Computed values

ordered MoS0.5SeTe0.5 (Cm) was studied in r2SCAN+rVV10, where its mean electron mass equals 0.59 electron masses.
Within r2SCAN+SOC, HfTa2MoC4 (C2/m) is found to have a density of states within about 0.2 eV of the Fermi level of 0.372 states/eV per atom.
Within BEEF-vdW, Mg5Rh6Te (Cmmm) is found to have a density of states within about 0.4 eV of the Fermi level of 0.297 states/eV per atom.
Within GAM, the K_Ba defect in Ba2InO6Os (Fm-3m) (site fraction 1/6) (remark: not the ground state) is found to have a net spin moment of the cell of 7.999 μB and a largest spin moment on one atom of 1.849 μB.
Within DFT-LDA, PtRhScSn (I-4m2) is found to have a density of states within about 0.2 eV of the Fermi level of 0.450 states/eV per atom and a mean Fermi velocity of 2.772 10⁵ m/s.
Within DFT (PBEsol), the Co_Ni defect in Ga5Ni (I4/mcm) (site fraction 1/4) (remark: doubtful) is found to have a substitution energy of 0.08 eV.
Si substituting for Ga in InGa2As2Sb (I-4m2) (1 in 10) was studied in DFT (PBEsol) (remark: doubtful), where its substitution energy equals 0.80 eV.
Within HSEsol, Ba3LaMg4(110) surface (P4/mmm) (14.6 Å thick) is found to have a density of states within about 0.2 eV of the Fermi level of 0.918 states/eV per atom.
Rh5W (Amm2) was studied in PET-MAD-S 1.6 (machine-learned potential), where its bulk modulus equals 257 GPa.
As2Ba2Mn3O2 (I4/mmm) was studied in DFT (PBEsol) (remark: not the ground state), where its volume equals 17.3 Å³ per atom.
The (101) surface of Fe6Co2N (I4/mmm) (8.2 Å film) was studied in DFT (PBEsol), where its net moment equals 1.98 μB per atom.
HfZr2(001) surface (Cmcm) (7.6 Å thick) was studied in DFT (PBEsol), where its work function equals 4.36 eV.
Within r2SCAN+rVV10, the (110) surface of CrRh (P4/mmm) (9.2 Å film) is found to have a density of states within about 0.2 eV of the Fermi level of 1.120 states/eV per atom, a spin polarisation near the Fermi level of 58.76 % and a largest spin moment on one atom of 3.709 μB.
The Ir_Rh defect in CrFeGa2Rh4 (P4/mmm) (site fraction 1/16) was studied in MACE-MPA-0 (machine-learned potential), where its substitution energy equals 0.33 eV.
The (010) surface of ScAgF4 (P21/c) (10.3 Å film) was studied in DFT (PBEsol), where its mean distance to the nearest neighbour equals 2.017 Å, its distance between the film's outermost nuclei equals 9.669 Å and its shortest distance between two atoms equals 1.902 Å.
SrZnGe (P-6m2) was studied in PET-OMat-S (machine-learned potential), where its shear modulus (Hill average) equals 31.75 GPa, its Young's modulus (Hill average) equals 76.50 GPa, its elastic constant C11 equals 105.0 GPa, its elastic constant C12 equals 29.70 GPa, its elastic constant C13 equals 13.19 GPa and its elastic constant C33 equals 75.70 GPa.
In4Al4Se7S (Pm) was studied in LAK (remark: doubtful: it includes the strain energy of another functional's geometry), where its energy of formation equals -0.76 eV per atom.
Within hybrid DFT (HSE06), the C_i⁰ defect in Ba3NaO9Ru2 (P-3m1) (30-atom host supercell, chemical potentials taken from the elemental phases) (remark: doubtful: it includes the strain energy of another functional's geometry) is found to have a defect formation energy of -0.36 eV.
The Sb_Nb defect in Li2NbO3 (C2/m) (site fraction 1/6) was studied in DFT (PBEsol), where its substitution energy equals 4.35 eV.
Al4Au3Ca2Si2(110) surface (Cmmm) (8.1 Å thick) was studied in MS0 (remark: doubtful: it includes the strain energy of another functional's geometry), where its surface energy equals 1.14 J/m².
Experiment gives Fe3Ge (Pm-3m) an ordered moment of 2.2 μB (for Fe, by magnetisation measurements). Fe3Ge (Fm-3m) was studied in MGGAC, where its density of states within about 0.2 eV of the Fermi level equals 0.865 states/eV per atom, its mean Fermi velocity equals 3.313 10⁵ m/s, its spin polarisation near the Fermi level equals -59.62 % and its largest spin moment on one atom equals 2.707 μB.
Within DFT-LDA, the V_Te⁰ defect in ordered Cd0.5Hg0.5Te (P3121) (36-atom host supercell, chemical potentials taken from the elemental phases) (remark: doubtful: it includes the strain energy of another functional's geometry) is found to have a defect formation energy of 1.39 eV.
Within MACE-MPA-0 (machine-learned potential), the Zr_Cu defect in chalcopyrite BCuSe2 (site fraction 1/8) is found to have a substitution energy of 0.10 eV.
Within PBEsol+DMFT, MoN4V3 (P-6m2) is found to have a calculated band gap of 0.00 eV.
Within DFT (r2SCAN), the Mg_Zn⁰ defect (site 2 of 2) in MgO3Zn2 (Pmn21) (48-atom host supercell, chemical potentials taken from the elemental phases) is found to have a defect formation energy of -2.41 eV.
Within optB88-vdW, ordered Hf0.5Ti1.5Al (P-3m1) (remark: doubtful: it includes the strain energy of another functional's geometry) is found to have an energy of formation of -0.30 eV per atom.
The Se_Te defect in a sheet of Te2W (x_Se = 12.5%) was studied in hybrid DFT (HSE06), where its height between the outermost atoms equals 3.661 Å, its mean distance from the doped site to its 3 nearest neighbours equals 2.534 Å and its change in area per atom equals -1.730 %.
Within hybrid DFT (HSE06), AuIrTi4 (P4/mmm) is found to have a calculated band gap of 0.00 eV.
AlCoLiTa (F-43m) was studied in DFT (r2SCAN), where its volume equals 12.8 Å³ per atom.
Within DFT (PBEsol), the Sb_Te defect (site 2 of 2) in Al2SrTe4 (Cccm) (site fraction 1/24) (remark: doubtful: the moment doesn't fit the electron count, so bands are partly filled on this k-mesh) is found to have a net spin moment of the cell of 0.733 μB and a largest spin moment on one atom of 0.169 μB.
Within PET-OMAD-S (machine-learned potential), YScTa2Ir4Sb3P (Pm) is found to have a shear modulus (Hill average) of 61.86 GPa, a Young's modulus (Hill average) of 162.3 GPa, a highest zone-centre vibration of the computed cell of 269.6 cm⁻¹, an energy of mixing from YScTa2Ir4Sb4 and YScTa2Ir4P4 in the Pm structure of 32.51 meV/atom, a Poisson's ratio (Hill average) of 0.312 and a longitudinal speed of sound in a polycrystal of 4.439 km/s.
Within hybrid DFT (HSE06), GeSnTe (P21/m) (remark: doubtful: it includes the strain energy of another functional's geometry) is found to have an energy of mixing from Sn2Te and Ge2Te in the Cmcm structure of 78.04 meV/atom.